Calculated properties

compound; space group; case; theory; remark; result; measured
InOSc₂; R3̄m, #166; -; PBEsol; -; cell volume per atom 16.4 Å3/atom; -
Sr3MnO; Pm-3m; -; PET-OMat-S (machine-learned potential); -; lowest optical phonon frequency at Γ (imaginary shown as negative) 89.19 cm^-1; -
FeLaO₆PbSn; Pc, #7; -; r2SCAN+rVV10; not the ground state; magnetic moment 0.50 Bohr magnetons per atom; -
AlCo₇MoTa₃; P3m1, #156; -; HSE06; -; "average DOS within approximately ±0.4 eV of the Fermi level 0.466 states/eV per atom; spin polarization around the Fermi energy 1.66 %; maximum spin magnetic moment on a single atom 2.280 Bohr magnetons"; -
CoP₂Rh₄Sr; Immm, #71; -; HSE06; -; average DOS within approximately ±0.2 eV of the Fermi level 0.344 states/eV per atom; -
ordered CuAsSe₀.₅S₀.₅; Pc, #7; -; r2SCAN+D3(BJ); -; "D_calc 6.209 g cm⁻³; ⟨d_NN⟩ 2.352 Å; lattice constant a 5.888 Å; b-axis length 5.984 Å; length of lattice vector c 5.890 Å; lattice angle β of the conventional cell 90.08 °"; -
Ge₂Pd₂Ru₅Si₂; P3m1, #156; keeping the Ru₅Ni₂Si₂Ge₂ lattice; PBEsol; -; average DOS within approximately ±0.4 eV of the Fermi level 0.640 states/eV per atom; -
HfMo₂N₄Nb; P3̄m1, #164; -; v2-sregTM; -; calculated bandgap 0.00 eV; -
ZnHfSe3; R-3; at 6 GPa; PBEsol; -; cell volume per atom 20.7 Å3/atom; -
Al₂CNY₆; P4/mmm, #123; -; PBEsol; -; average DOS within approximately ±0.2 eV of the Fermi level 0.313 states/eV per atom; -
CN₅Ti₃V₃; P3m1, #156; -; r²SCAN; -; average DOS within approximately ±0.4 eV of the Fermi level 0.580 states/eV per atom; -
C₃Ge₄Si₆Sn; Imm2, #44; -; GFN1-xTB (tight binding); -; average DOS within approximately ±0.4 eV of the Fermi level 0.138 states/eV per atom; -
Ta2NiAs; P21/m; -; PBEsol; -; formation energy -0.46 eV/atom; -
B₄Fe₃O₁₂Y; R32, #155; under 16 GPa pressure; CHGNet 0.3.0 (machine-learned potential); -; cell volume per atom 9.4 Å3/atom; -
Mo2P; I4/mcm; -; SG4; -; calculated bandgap 0.00 eV; -
GaMg₄Sn₅; P4/mmm, #123; -; SevenNet-0 (machine-learned potential); -; formation energy -0.08 eV/atom; -
ordered Rb₃OCl₀.₅Br₀.₅; Cmmm, #65; keeping the K₆O₂ClBr lattice; LAK; -; calculated smallest valence-to-conduction band gap at the same k-point 0.977 eV; -
ordered Hf₀.₅Zr₀.₅NbN₂; P3m1, #156; keeping the HfZrRu₂N₄ lattice; HSE06+D3(BJ); -; calculated bandgap 0.00 eV; -
C₈Hf₂Ta₃W₃; P2/m, #10; -; r²SCAN; without LO-TO splitting; ω_max(Γ) 704 cm^-1; -
C₈H₂₂N₂O₂₀; P1̄, #2; under 4.5 GPa pressure; CHGNet 0.3.0+D3(BJ) (machine-learned potential); -; cell volume per atom 7.3 Å3/atom; C8H22N2O20 (P-1) at ambient pressure: volume = 8.80 Å³/atom (100 K, diffraction)
AgLuSSe; C2/m, #12; -; r²SCAN; -; formation energy -1.43 eV/atom; -
C₆H₄BrNO; P2₁, #4; -; r2SCAN+D4; doubtful; electron band mass 3.84 m₀; -
In₃O₆Sn₂Ti; C2/c, #15; -; r²SCAN; doubtful; "spin polarization around the Fermi energy 11.71 %; maximum spin magnetic moment on a single atom 0.466 Bohr magnetons"; -
γ-O₂Te; P2₁2₁2₁, #19; +1% uniaxial strain parallel to [001]; DSH+SOC; -; "absorption edge at α = 10 μm⁻¹ 5.615 eV; spectral reflectance at 589 nm 11.71 %; index of refraction n for 589 nm light 2.041; extinction coefficient at 589 nm 0.000; index of refraction n for 193 nm light 2.696; extinction coefficient at 193 nm 0.963"; unstrained O2Te (P41212): refractive index = 2.27 (at 633 nm)